formula & space group & case & theory & remark & result & measured \\
\hline
CaKBrI2(100) surface & P21/m & 17.5 Å film & HISS+SOC & - & ionization energy 7.2 eV & - \\
ordered AlP0.5Sb0.5(11-20) surface & R3m & 4.1 Å film & PBEsol & - & electron affinity (EA) 3.8 eV & - \\
BaP3 & C2/m & - & HSE06 & - & lattice constant a 11.71 Å; b 7.678 Å; lattice parameter c 4.752 Å; ρ_calc 3.873 g/cm³; ⟨dNN⟩ 2.436 Å; cell angle beta (conventional cell) 112.5 deg & - \\
GaSc3(0001) surface & P63/mmc & 9.8 Å film & HSE06 & doubtful: it includes the strain energy of another functional's geometry & surface energy σ 1.2 J/m^2 & - \\
silver arsenate & P-1 & S atom occupying an O lattice site (2-fold site), 1 in 16 & HISS & - & calculated maximum bandgap in the neighbourhood of the Fermi energy 2.217 eV; calculated ε(lowest unoccupied) − ε(highest occupied) 2.217 eV & Ag3AsO4 (P-43n): optical gap = 1.55 eV (from a Tauc plot for direct transitions, at an unstated temperature, by diffuse reflectance, on a powder) \\
Nb2SnBaO8 & P-1 & neutral O-site vacancy (site 1 of 3), 36-atom cell & r2SCAN & - & calculated maximum bandgap in the neighbourhood of the Fermi energy 3.050 eV; calculated ε(lowest unoccupied) − ε(highest occupied) 3.050 eV & - \\
Zn3S2Te & Imm2 & - & PBEsol & without LO-TO splitting & highest optical phonon frequency at Γ 316 1/cm & - \\
BaZnOS & Pca21 & - & HSEsol & doubtful: differences from other cells or methods may come from unequal k-meshes, smearings or other settings & calculated direct gap Eg,dir 2.924 eV & - \\
YCu3O4 & Pm-3n & - & PBEsol & - & electronic density of states near the Fermi level (within about 0.4 eV) 0.391 states/eV per atom & - \\
YLu3As2SbBi & Pm & - & r2SCAN & - & V/N 26 Å3/atom & - \\
W3Ta4 & R-3m & Nb atom occupying a Ta lattice site (next to 5 Ta and 3 W), 1 in 16 & PBEsol & - & electronic density of states near the Fermi level (within about 0.4 eV) 0.819 states/eV per atom & - \\
NiRuSrO6 & P312 & - & AM05 & - & electronic density of states near the Fermi level (within about 0.4 eV) 0.529 states/eV per atom; spin polarization near the Fermi level 27.42 %; largest local spin magnetic moment μ_spin 1.058 μB & - \\